First-principles data

compound & space group & case & theory & remark & result & experimental value \\
\hline
CdHgS2 & R3m & - & PET-OMAD-S (machine-learned potential) & - & single-crystal elastic constant C44 13.65 GPa; Voigt-Reuss-Hill Poisson ratio ν$_{VRH}$ 0.380; polycrystalline longitudinal sound velocity 3.578 km/s; transverse elastic wave velocity in the polycrystal 1.572 km/s; Debye characteristic temperature from elastic data 180.7 K & - \\
HfGeO4 & I41/a & - & PET-OMAD-S (machine-learned potential) & - & single-crystal elastic constant C44 77.75 GPa; Voigt-Reuss-Hill Poisson ratio ν$_{VRH}$ 0.318; polycrystalline longitudinal sound velocity 6.450 km/s; transverse elastic wave velocity in the polycrystal 3.334 km/s; Debye characteristic temperature from elastic data 512.1 K & - \\
ZnIn$_2$ & Fm-3m & - & r2SCAN & - & single-crystal elastic constant C44 14.33 GPa; free-carrier plasma energy averaged over all directions 8.604 eV; mean ρ$_0$ × λ over crystal directions 9.372 10⁻¹⁶ Ω m²; Voigt-Reuss-Hill Poisson ratio ν$_{VRH}$ 0.362; polycrystalline longitudinal sound velocity 3.165 km/s; transverse elastic wave velocity in the polycrystal 1.471 km/s & - \\
wurtzite CdO & P63mc & - & PBEsol & - & single-crystal elastic constant C44 17.86 GPa; Voigt-Reuss-Hill Poisson ratio ν$_{VRH}$ 0.425; polycrystalline longitudinal sound velocity 4.360 km/s; transverse elastic wave velocity in the polycrystal 1.577 km/s; Debye characteristic temperature from elastic data 210.3 K & CdO (NaCl structure, Fm-3m): Debye temperature 255 K (diffraction, neutral-atom scattering factors, X-ray Debye-Waller factors) \\
L12 Pd$_3$Pb & - & - & PBEsol & - & single-crystal elastic constant C44 69.21 GPa; Voigt-Reuss-Hill Poisson ratio ν$_{VRH}$ 0.346; polycrystalline longitudinal sound velocity 4.191 km/s; transverse elastic wave velocity in the polycrystal 2.035 km/s; Debye characteristic temperature from elastic data 267.7 K & - \\
Mo2TaWN2 & P4mm & - & PET-OMat-S (machine-learned potential) & - & single-crystal elastic constant C44 122.8 GPa; Voigt-Reuss-Hill Poisson ratio ν$_{VRH}$ 0.296; polycrystalline longitudinal sound velocity 6.183 km/s; transverse elastic wave velocity in the polycrystal 3.328 km/s; Debye characteristic temperature from elastic data 478.8 K & - \\
TiAlN$_2$ & P-4m2 & - & MACE-MPA-0 (machine-learned potential) & - & single-crystal elastic constant C44 83.31 GPa; Voigt-Reuss-Hill Poisson ratio ν$_{VRH}$ 0.319; polycrystalline longitudinal sound velocity 8.649 km/s; transverse elastic wave velocity in the polycrystal 4.463 km/s; Debye characteristic temperature from elastic data 663.7 K & - \\
TiTc & Pm-3m & - & LDA & - & single-crystal elastic constant C44 67.41 GPa; Voigt-Reuss-Hill Poisson ratio ν$_{VRH}$ 0.335; polycrystalline longitudinal sound velocity 6.395 km/s; transverse elastic wave velocity in the polycrystal 3.184 km/s; Debye characteristic temperature from elastic data 440.6 K & - \\
TaWMo$_2$ & Fm-3m & - & r2SCAN & - & single-crystal elastic constant C44 99.57 GPa; free-carrier plasma energy averaged over all directions 7.422 eV; mean ρ$_0$ × λ over crystal directions 7.872 10⁻¹⁶ Ω m²; Voigt-Reuss-Hill Poisson ratio ν$_{VRH}$ 0.306; polycrystalline longitudinal sound velocity 5.480 km/s; transverse elastic wave velocity in the polycrystal 2.896 km/s & - \\
TiNi$_2$Sn & Fm-3m & - & PBEsol & - & single-crystal elastic constant C44 79.18 GPa; Voigt-Reuss-Hill Poisson ratio ν$_{VRH}$ 0.389 & - \\
HfZr$_2$N$_3$ & P-3m1 & - & SevenNet-0 (machine-learned potential) & - & single-crystal elastic constant C44 121.3 GPa; Voigt-Reuss-Hill Poisson ratio ν$_{VRH}$ 0.337; polycrystalline longitudinal sound velocity 6.569 km/s; transverse elastic wave velocity in the polycrystal 3.255 km/s; Debye characteristic temperature from elastic data 473.8 K & - \\
B2 NiGa & - & - & r2SCAN & - & single-crystal elastic constant C44 97.72 GPa; free-carrier plasma energy averaged over all directions 7.402 eV; mean ρ$_0$ × λ over crystal directions 7.071 10⁻¹⁶ Ω m²; Voigt-Reuss-Hill Poisson ratio ν$_{VRH}$ 0.372 & - \\
TaTiWC$_3$ & I4mm & - & PET-OMAD-S (machine-learned potential) & - & single-crystal elastic constant C44 116.5 GPa; Voigt-Reuss-Hill Poisson ratio ν$_{VRH}$ 0.274; polycrystalline longitudinal sound velocity 6.538 km/s; transverse elastic wave velocity in the polycrystal 3.650 km/s; Debye characteristic temperature from elastic data 554.6 K & - \\
InN & - & under biaxial strain of -1.5% in the (0001) plane & PBEsol & - & single-crystal elastic constant C44 45.03 GPa; strain energy 5.926 meV/atom; ⟨σ$_∥$⟩ (tension positive) -3.941 GPa; Voigt-Reuss-Hill Poisson ratio ν$_{VRH}$ 0.339; polycrystalline longitudinal sound velocity 5.561 km/s; transverse elastic wave velocity in the polycrystal 2.746 km/s & InN (P63mc): C44 55 GPa (film, grazing-incidence inelastic x-ray scattering) \\
Pd & - & - & PBE & - & single-crystal elastic constant C44 66.71 GPa; Voigt-Reuss-Hill Poisson ratio ν$_{VRH}$ 0.376; polycrystalline longitudinal sound velocity 4.479 km/s; transverse elastic wave velocity in the polycrystal 2.000 km/s; Debye characteristic temperature from elastic data 269.5 K & C44 71.7 GPa (at room temperature, on a single crystal), Poisson's ratio 0.39 (fcc), longitudinal speed of sound 4.57 km/s (ultrasonic), transverse speed of sound 1900 m/s (fcc), Debye temperature 274 K (low-temperature value) \\
Li$_2$CP$_2$ & I4/mmm & - & LDA & - & single-crystal elastic constant C44 -1.62 GPa & - \\
HfSiC$_2$ & R3m & - & PET-OMat-S (machine-learned potential) & doubtful: the cell is unstable against strain in DFT & single-crystal elastic constant C44 20.20 GPa; Voigt-Reuss-Hill Poisson ratio ν$_{VRH}$ 0.350 & - \\
IrAgNiAl$_3$ & P4mm & - & PET-OMat-S (machine-learned potential) & - & single-crystal elastic constant C44 63.72 GPa; Voigt-Reuss-Hill Poisson ratio ν$_{VRH}$ 0.319; polycrystalline longitudinal sound velocity 5.075 km/s; transverse elastic wave velocity in the polycrystal 2.616 km/s; Debye characteristic temperature from elastic data 360.8 K & - \\
InBNAs & R3m & - & PET-OMAD-S (machine-learned potential) & - & single-crystal elastic constant C44 42.01 GPa; Voigt-Reuss-Hill Poisson ratio ν$_{VRH}$ 0.276; polycrystalline longitudinal sound velocity 5.728 km/s; transverse elastic wave velocity in the polycrystal 3.184 km/s; Debye characteristic temperature from elastic data 430.2 K & - \\
zinc-blende AlP & F-43m & at 2 GPa & PBEsol & - & single-crystal elastic constant C44 60.29 GPa; Voigt-Reuss-Hill Poisson ratio ν$_{VRH}$ 0.292; polycrystalline longitudinal sound velocity 8.054 km/s; transverse elastic wave velocity in the polycrystal 4.364 km/s; Debye characteristic temperature from elastic data 534.2 K & AlP (F-43m) at ambient pressure: Debye temperature 687 K (300 K) \\
TaSiC$_2$ & P-4m2 & - & PET-OMAD-S (machine-learned potential) & - & single-crystal elastic constant C44 64.51 GPa; Voigt-Reuss-Hill Poisson ratio ν$_{VRH}$ 0.345; polycrystalline longitudinal sound velocity 6.123 km/s; transverse elastic wave velocity in the polycrystal 2.978 km/s; Debye characteristic temperature from elastic data 433.0 K & - \\
ScMg & Pm-3m & at the lattice parameters of ScAg & LDA & - & single-crystal elastic constant C44 66.76 GPa; free-carrier plasma energy averaged over all directions 4.286 eV; mean ρ$_0$ × λ over crystal directions 8.907 10⁻¹⁶ Ω m²; Voigt-Reuss-Hill Poisson ratio ν$_{VRH}$ 0.344 & - \\
LuAu$_2$ & I4/mmm & - & PET-OMAD-S (machine-learned potential) & - & single-crystal elastic constant C44 41.61 GPa; Voigt-Reuss-Hill Poisson ratio ν$_{VRH}$ 0.331; polycrystalline longitudinal sound velocity 3.194 km/s; transverse elastic wave velocity in the polycrystal 1.607 km/s; Debye characteristic temperature from elastic data 199.5 K & - \\
HfWN$_2$ & P-6m2 & - & PET-OMat-S (machine-learned potential) & - & single-crystal elastic constant C44 171.5 GPa; Voigt-Reuss-Hill Poisson ratio ν$_{VRH}$ 0.243; polycrystalline longitudinal sound velocity 6.171 km/s; transverse elastic wave velocity in the polycrystal 3.595 km/s; Debye characteristic temperature from elastic data 533.6 K & - \\